Calculated properties

rSCAN run on ordered ReS₀.₂₅Se₀.₂₅Te₁.₅ (space group P3m1) (remark: doubtful) finished: net magnetization = 0.29 Bohr magnetons per atom
EAM (force field) run on TiAl2 (space group Cmmm), -2% uniaxial strain along [010] finished: V/N = 16.5 Å³ per atom; vs measured: unstrained TiAl2 (Cmmm): volume = 16.09 Å³/atom (diffraction)
PBE run on MgLa₂O₄ (space group I4/mmm) finished: effective mass of electrons = 0.57 m₀
PBE run on TiGe (space group P63/mmc) finished: V/N = 18.1 Å³ per atom
HSE06@PBE run on In₂GaYN₄ (space group I4̄) finished: theoretical energy band gap = 2.06 eV
GFN1-xTB (tight binding) run on NbW₆ (space group C2/m) finished: bulk elastic modulus = 295 GPa
MACE-MPA-0 (machine-learned potential) run on Zr₃Ta₂Si₃ (space group P6₃/mcm) finished: bulk elastic modulus = 167 GPa
PBE run on chalcopyrite CuGaS₂, initial space group Cc (remark: without LO-TO splitting) finished: ω_max(Γ) = 337 cm^-1; vs measured: highest zone-centre phonon = 372 cm⁻¹ (chalcopyrite, Raman spectroscopy)
LAK run on La₂Mn₂I (space group P6̄m2), +4.5% [11̄00]/[0001] shear strain (remark: doubtful: the cells may differ in a second way, such as a distortion that only some of them made, so their differences needn't come from the stated change) finished: electronic DOS in a window of about ±0.2 eV centered on the Fermi energy = 0.470 states/eV per atom, strain energy per atom = -0.872 meV per atom, stress in shear = 0.998 GPa
PET-OMat-S (machine-learned potential) run on Cd₃Y₂Pb₃ (space group P6̄m2) (remark: without LO-TO splitting) finished: ω_max(Γ) = 155 cm^-1
PBE run on D023 MnPd₃, magnetic moments reversed on every other (100) plane finished: V/N = 15.1 Å³ per atom; vs measured: MnPd3 (I4/mmm): volume = 14.83 Å³/atom (diffraction)
PBE run on LiO (space group P42/mmc) finished: electronic DOS in a window of about ±0.2 eV centered on the Fermi energy = 0.383 states/eV per atom, average band velocity magnitude at E_F = 4.334 10⁵ m/s
PBEsol run on TaSe2, sheet finished: unit-cell parameter a = 3.435 Å, ⟨d_NN⟩ = 2.585 Å, vertical distance between the top and bottom atoms = 3.315 Å
MACE-MPA-0 (machine-learned potential) run on ordered Sn₀.₅Ge₀.₅O (space group P4mm) (remark: doubtful: it includes the strain energy of another functional's geometry) finished: ΔE relative to the P4/nmm configuration = 7.473 meV per atom
PBEsol run on RhPb (space group P6₃/mmc) (remark: without LO-TO splitting) finished: ω_max(Γ) = 160 cm^-1
PBE run on TaN (space group P6₃/mmc) finished: electronic DOS in a window of about ±0.2 eV centered on the Fermi energy = 0.233 states/eV per atom
PBEsol run on BaSr2Mn3O9 (space group P-3m1) (remark: not the ground state) finished: net magnetization = 0.60 Bohr magnetons per atom
PBE+D3(BJ) run on ordered MoS₁.₅Se₀.₅ (space group P3m1), +3% uniaxial deformation along [11̄00], cell otherwise fixed finished: wavenumber of the lowest-lying optical phonon at the Brillouin zone centre (negative if imaginary) = 30.88 cm^-1
PBE0 run on CdSeO4 (space group F-43m), at 1.5 GPa finished: theoretical energy band gap = 4.77 eV
PBE run on hcp Rb (space group P6₃/mmc) finished: V/N = 91.2 Å³ per atom; vs measured: Rb (Im-3m): volume = 88.14 Å³/atom (77 K, diffraction)
PBE run on CdI₂, ultrathin sheet finished: conduction band minimum below the vacuum level = 3.68 eV
PBEsol run on LiNbO3 (space group P21/c), +1.5% uniaxial strain along [010] finished: strain energy per atom = 0.902 meV per atom, σ (uniaxial, tension positive) = 1.683 GPa
MACE-MPA-0 (machine-learned potential) run on Ag2CuIn (space group P3m1) finished: enthalpy of formation = 0.11 eV atom⁻¹
PBEsol run on BiSbSe₃, ultrathin sheet finished: hole conductivity effective mass (directional harmonic mean) = 0.493 m₀